conichalcite CaCu(AsO₄)(OH), temp. 300 K by r²SCAN -> lattice thermal conductivity (a) 3.6 W/(m K), lattice thermal conductivity (b) 3.0 W/(m K), lattice thermal conductivity (c) 2.1 W/(m K)
SrMgGe in P4/nmm, at 600 K by r²SCAN -> lattice thermal conductivity (a) 2.4 W/(m K), lattice thermal conductivity (b) 2.4 W/(m K), lattice thermal conductivity (c) 1.9 W/(m K)
BaMg₂V₂O₈ in R-3, No. 148, temp. 300 K by r²SCAN -> lattice thermal conductivity (a) 4.2 W/(m K), lattice thermal conductivity (b) 4.2 W/(m K), lattice thermal conductivity (c) 1.9 W/(m K)
SrMnSi₂O₆ in C2/c, No. 15, temp. 600 K by r2SCAN+U -> lattice thermal conductivity 2.6 W/(m K), isotopically pure lattice thermal conductivity 2.6 W/(m K), lattice thermal conductivity in 100 nm grains 2.3 W/(m K), lattice thermal diffusivity 0.85 mm²/s, isochoric heat capacity 3.03 MJ/(m³ K), heat capacity weighted anharmonic linewidth percent of frequency 3.9
M'-fergusonite ErTaO₄, temp. 300 K by r²SCAN -> lattice thermal conductivity 6.5 W/(m K), isotopically pure lattice thermal conductivity 6.5 W/(m K), lattice thermal conductivity in 100 nm grains 4.6 W/(m K), lattice thermal diffusivity 2.5 mm²/s, isochoric heat capacity 2.62 MJ/(m³ K), heat capacity weighted anharmonic linewidth percent of frequency 2.0
AgZnRhF6 in P-31c, at 300 K by r²SCAN -> lattice thermal conductivity (a) 2.1 W/(m K), lattice thermal conductivity (b) 2.1 W/(m K), lattice thermal conductivity (c) 0.97 W/(m K)
α-SrTa₂O₆, temp. 600 K by r²SCAN -> lattice thermal conductivity 2.9 W/(m K), isotopically pure lattice thermal conductivity 2.9 W/(m K), lattice thermal conductivity in 100 nm grains 2.6 W/(m K), lattice thermal diffusivity 0.98 mm²/s, isochoric heat capacity 2.91 MJ/(m³ K), heat capacity weighted anharmonic linewidth percent of frequency 4.7
Cr₂UO₆ in P-31m, No. 162, temp. 600 K by r2SCAN+U -> lattice thermal conductivity 11 W/(m K), isotopically pure lattice thermal conductivity 11 W/(m K), lattice thermal conductivity in 100 nm grains 7.5 W/(m K), lattice thermal diffusivity 3.2 mm²/s, isochoric heat capacity 3.44 MJ/(m³ K), heat capacity weighted anharmonic linewidth percent of frequency 1.6
Cu₂Al₂SeS₃ in C2, No. 5, temp. 600 K by r²SCAN -> lattice thermal conductivity (a) 2.8 W/(m K), lattice thermal conductivity (b) 2.5 W/(m K), lattice thermal conductivity (c) 2.8 W/(m K)
K₂Pd₂USe₄ in C2/m, No. 12, temp. 300 K by r2SCAN+rVV10 (remark: metallic, and in good metals electrons carry most of the heat; the lattice part leaves out scattering by electrons, so may be too high) -> lattice thermal conductivity 1.2 W/(m K), isotopically pure lattice thermal conductivity 1.3 W/(m K), lattice thermal conductivity in 100 nm grains 0.92 W/(m K), lattice thermal diffusivity 0.77 mm²/s, isochoric heat capacity 1.62 MJ/(m³ K), heat capacity weighted anharmonic linewidth percent of frequency 3.5
K₂CaMgSb₂ in P-4m2, No. 115, temp. 300 K by r2SCAN+rVV10 -> lattice thermal conductivity (a) 2.5 W/(m K), lattice thermal conductivity (b) 2.5 W/(m K), lattice thermal conductivity (c) 1.2 W/(m K)
Nd₂O₂Se in P-3m1, No. 164, temp. 300 K by r²SCAN -> lattice thermal conductivity (a) 15 W/(m K), lattice thermal conductivity (b) 15 W/(m K), lattice thermal conductivity (c) 9.9 W/(m K)
PX-phase PbTiO₃, temp. 300 K by r²SCAN -> lattice thermal conductivity 1.7 W/(m K), isotopically pure lattice thermal conductivity 1.7 W/(m K), lattice thermal conductivity in 100 nm grains 1.5 W/(m K), lattice thermal diffusivity 0.76 mm²/s, isochoric heat capacity 2.25 MJ/(m³ K), heat capacity weighted anharmonic linewidth percent of frequency 4.8; vs lab value: PbTiO3 (P4mm): thermal conductivity 2 W/(m K) (single crystal)
CsDyMo₂O₈ in P2/c, No. 13, temp. 300 K by r²SCAN -> lattice thermal conductivity 1.1 W/(m K), isotopically pure lattice thermal conductivity 1.1 W/(m K), lattice thermal conductivity in 100 nm grains 1.1 W/(m K), lattice thermal diffusivity 0.58 mm²/s, isochoric heat capacity 1.96 MJ/(m³ K), heat capacity weighted anharmonic linewidth percent of frequency 3.6
Sr₂ErRuO₆ double perovskite, temp. 600 K by r²SCAN -> lattice thermal conductivity (a) 1.8 W/(m K), lattice thermal conductivity (b) 1.8 W/(m K), lattice thermal conductivity (c) 1.9 W/(m K)
MgCdS₂ in R-3m, No. 166, temp. 300 K by r²SCAN -> lattice thermal conductivity (a) 2.9 W/(m K), lattice thermal conductivity (b) 2.9 W/(m K), lattice thermal conductivity (c) 2.5 W/(m K)
AuInS₂ in P6₃/mmc, No. 194, temp. 600 K by r²SCAN -> lattice thermal conductivity (a) 2.6 W/(m K), lattice thermal conductivity (b) 2.6 W/(m K), lattice thermal conductivity (c) 5.9 W/(m K)
CsNi2F6 in Fd-3m, at 300 K by r2SCAN+U (remark: metallic, and in good metals electrons carry most of the heat; the lattice part leaves out scattering by electrons, so may be too high) -> lattice thermal conductivity 2.0 W/(m K), isotopically pure lattice thermal conductivity 2.0 W/(m K), lattice thermal conductivity in 100 nm grains 1.9 W/(m K), lattice thermal diffusivity 0.82 mm²/s, isochoric heat capacity 2.47 MJ/(m³ K), heat capacity weighted anharmonic linewidth percent of frequency 4.1
SrGeN₂ in C2/c, No. 15, temp. 300 K by r²SCAN -> lattice thermal conductivity 3.4 W/(m K), isotopically pure lattice thermal conductivity 3.5 W/(m K), lattice thermal conductivity in 100 nm grains 2.7 W/(m K), lattice thermal diffusivity 1.5 mm²/s, isochoric heat capacity 2.24 MJ/(m³ K), heat capacity weighted anharmonic linewidth percent of frequency 1.9
Mg₃VO₄ in P2/c, No. 13, temp. 600 K by r2SCAN+U -> lattice thermal conductivity (a) 11 W/(m K), lattice thermal conductivity (b) 9.0 W/(m K), lattice thermal conductivity (c) 12 W/(m K)
Th₂N₂Se in P-3m1, No. 164, temp. 600 K by r²SCAN -> lattice thermal conductivity 7.1 W/(m K), isotopically pure lattice thermal conductivity 7.2 W/(m K), lattice thermal conductivity in 100 nm grains 5.1 W/(m K), lattice thermal diffusivity 3.6 mm²/s, isochoric heat capacity 1.95 MJ/(m³ K), heat capacity weighted anharmonic linewidth percent of frequency 1.7
columbite-type NiV₂O₆, temp. 300 K by r2SCAN+U -> lattice thermal conductivity (a) 5.6 W/(m K), lattice thermal conductivity (b) 4.9 W/(m K), lattice thermal conductivity (c) 7.7 W/(m K)
γ-GaSe, temp. 300 K by r2SCAN+rVV10 -> lattice thermal conductivity (a) 26 W/(m K), lattice thermal conductivity (b) 26 W/(m K), lattice thermal conductivity (c) 1.9 W/(m K); vs lab value: GaSe (P-6m2): thermal conductivity 2 W/(m K) (single crystal, along c, 300 K, read from curves of Guseinov & Rasulov 1966); GaSe (phase not stated): thermal conductivity 9 W/(m K) (in the basal plane)
AlIrF₆ in R-3, No. 148, temp. 600 K by r²SCAN -> lattice thermal conductivity (a) 7.6 W/(m K), lattice thermal conductivity (b) 7.6 W/(m K), lattice thermal conductivity (c) 10 W/(m K)
BaSrMgSbP in Cmc2₁, No. 36, temp. 300 K by r2SCAN+rVV10 -> lattice thermal conductivity (a) 4.2 W/(m K), lattice thermal conductivity (b) 1.8 W/(m K), lattice thermal conductivity (c) 2.5 W/(m K)
W₃MoS₈ in P-6m2, No. 187, temp. 300 K by r2SCAN+rVV10 -> lattice thermal conductivity (a) 180 W/(m K), lattice thermal conductivity (b) 180 W/(m K), lattice thermal conductivity (c) 1.8 W/(m K)
perovskite NaSbO₃ in Pnma, No. 62, temp. 300 K by r²SCAN -> lattice thermal conductivity 8.3 W/(m K), isotopically pure lattice thermal conductivity 8.4 W/(m K), lattice thermal conductivity in 100 nm grains 6.0 W/(m K), lattice thermal diffusivity 2.9 mm²/s, isochoric heat capacity 2.84 MJ/(m³ K), heat capacity weighted anharmonic linewidth percent of frequency 1.5
RhPS in P2₁3, No. 198, temp. 600 K by r²SCAN -> lattice thermal conductivity 19 W/(m K), isotopically pure lattice thermal conductivity 20 W/(m K), lattice thermal conductivity in 100 nm grains 11 W/(m K), lattice thermal diffusivity 7.5 mm²/s, isochoric heat capacity 2.60 MJ/(m³ K), heat capacity weighted anharmonic linewidth percent of frequency 0.62
MnSn₄Te₅ in I4, No. 79, temp. 300 K by r2SCAN+rVV10 -> lattice thermal conductivity (a) 1.1 W/(m K), lattice thermal conductivity (b) 1.1 W/(m K), lattice thermal conductivity (c) 1.3 W/(m K)
CsTmCoS₃ in Cmcm, No. 63, temp. 600 K by r2SCAN+rVV10 -> lattice thermal conductivity 1.3 W/(m K), isotopically pure lattice thermal conductivity 1.3 W/(m K), lattice thermal conductivity in 100 nm grains 1.1 W/(m K), lattice thermal diffusivity 0.80 mm²/s, isochoric heat capacity 1.59 MJ/(m³ K), heat capacity weighted anharmonic linewidth percent of frequency 3.4
beta′-Gd₂Mo₃O₁₂, temp. 300 K by r²SCAN -> lattice thermal conductivity (a) 0.89 W/(m K), lattice thermal conductivity (b) 0.87 W/(m K), lattice thermal conductivity (c) 0.73 W/(m K)
VB₂O₄ in C2/c, No. 15, temp. 300 K by r2SCAN+U -> lattice thermal conductivity 42 W/(m K), isotopically pure lattice thermal conductivity 42 W/(m K), lattice thermal conductivity in 100 nm grains 22 W/(m K), lattice thermal diffusivity 15 mm²/s, isochoric heat capacity 2.76 MJ/(m³ K), heat capacity weighted anharmonic linewidth percent of frequency 0.48